rock salt silicon carbide (Fm-3m)
functional: GGA-PBEsol
remark: without LO-TO splitting
top optical phonon: 422 cm⁻¹
experimental value: SiC (3-layer polytype, F-43m): highest zone-centre phonon 795 cm⁻¹ (Raman)

Li4AgCl5 (I4/mmm)
functional: GGA-PBEsol
remark: doubtful: it includes the strain energy of another functional's geometry
energy of formation: -1.58 eV per atom

CdMnTe2 (I-42d)
functional: GGA-PBEsol
remark: not the ground state
largest spin moment on one atom: 4.231 μB
energy relative to the Pmn21 structure: -9.34 meV/atom

Ti3AlN (Pm-3m), -1.5% uniaxial strain along [110]
functional: GGA-PBE
remark: without LO-TO splitting
top optical phonon: 648 cm⁻¹

Ta4TiS10, nanosheet
functional: GGA-PBEsol
density of states within about 0.2 eV of the Fermi level: 0.642 states/eV per atom

barium hexaboride (Pm-3m)
functional: GGA-PBE
computed band gap: 0.00 eV

hexagonal close-packed zirconium, [0001], [1-100] shear strain component = +1.12%
functional: GGA-PBEsol
density of states within about 0.2 eV of the Fermi level: 1.016 states/eV per atom
mean Fermi velocity: 3.326 10⁵ m/s
energy relative to the unstrained cell: 0.209 meV/atom
shear stress: 0.261 GPa

TiSn2S3Se3 (P3m1), -1.6% (0001) biaxial strain
functional: r²SCAN
density of states within about 0.2 eV of the Fermi level: 0.068 states/eV per atom

Li2PdBr4 (P4/mmm)
functional: RPBE
volume: 28.6 Å³ per atom

Ir4GeSi (R-3m)
functional: GGA-PBEsol
volume: 15.1 Å³ per atom

SnMoCl4 (P2/m)
functional: rev-vdW-DF2
net moment: 0.37 μB per atom

zirconium ditelluride (P-3m1)
functional: PBE+D3(BJ)
density of states within about 0.2 eV of the Fermi level: 0.338 states/eV per atom
mean Fermi velocity: 5.354 10⁵ m/s
shear modulus (Hill average): 25.63 GPa
Young's modulus (Hill average): 61.43 GPa
elastic constant C11: 74.82 GPa
elastic constant C12: 14.64 GPa

InGaAlP3 (Cm), +1% [010] uniaxial strain
functional: GGA-PBEsol
volume: 21.9 Å³ per atom

MgS2 (P63/mmc)
functional: r²SCAN
energy of formation: -1.02 eV per atom

B1 potassium bromide
functional: WC
hole mass (harmonic mean over directions): 1.308 m_e

SnSi7C8 (Pm), +1.5% (001) biaxial strain, out-of-plane dimension fixed
functional: PET-OMAD-S (machine-learned potential)
energy relative to the unstrained cell: 7.962 meV/atom
mean in-plane stress, positive in tension: 7.490 GPa

BaAl2HfO6 (Imm2)
functional: r²SCAN
hole mass (harmonic mean over directions): 1.237 m_e

indium antimonide (P63/mmc)
functional: WC
density of states within about 0.4 eV of the Fermi level: 0.569 states/eV per atom

Ga4SeS3 (P3m1), +1% (0001) biaxial strain
functional: PBE+D3(BJ)
mean electron mass: 0.17 electron masses

CdZnSSe (P3m1), -1% (0001) biaxial strain
functional: HSE06@PBE
computed band gap: 2.00 eV
experimental value: Cd0.5Zn0.5S0.5Se0.5 (wurtzite, P63mc): band gap 2.43 eV (film, 300 K, optical transmission)

Na2Sr2CS (P-6), +3% [0001] uniaxial strain, lateral dimensions fixed
functional: GGA-PBEsol
energy relative to the unstrained cell: 4.346 meV/atom
uniaxial stress, positive in tension: 2.123 GPa

Zn5HgTe6 (P3m1)
functional: HSE06
computed smallest direct gap: 1.542 eV

Mo4AlC3 (P63/mmc)
functional: GGA-PBEsol
volume: 11.9 Å³ per atom

In3Sb2As (P3m1)
functional: SevenNet-l3i5 (machine-learned potential)
volume: 34.3 Å³ per atom

Ba2HfTe4 (I4/mmm)
functional: GGA-PBE
density: 5.875 g/cm³
mean distance to the nearest neighbour: 2.999 Å
lattice constant a: 5.577 Å
lattice constant c: 17.51 Å
mean distance from the Te site to its first shell of neighbours: 2.832 Å

Au2TiMoO6 (P4/mmm)
functional: AM05
volume: 11.7 Å³ per atom

PtPd2NiSi4 (Pm)
functional: LDA
density of states within about 0.2 eV of the Fermi level: 0.262 states/eV per atom

CuAu-ordered InGaSb2 (P-4m2)
functional: GGA-PBEsol
energy of formation: -0.09 eV per atom

manganese nickel nitride (P4/mmm), +0.5% [110] uniaxial strain
functional: GGA-PBE
net moment: 0.93 μB per atom

PdNiSi2 (Pmm2), -2.25% [001] uniaxial strain, lateral dimensions fixed
functional: GGA-PBEsol
mean distance to the nearest neighbour: 2.301 Å
shortest distance from Pd to its first shell of neighbours: 2.354 Å
longest distance from Pd to its first shell of neighbours: 2.799 Å

Ga2PAs (Pmn21), +2% biaxial strain in the (001) plane, other dimensions held
functional: MACE-MPA-0 (machine-learned potential)
lowest optical phonon at the zone centre (negative if imaginary): 75.48 cm⁻¹

MgZnSc4O8 (F-43m)
functional: r²SCAN
mean electron mass: 0.61 electron masses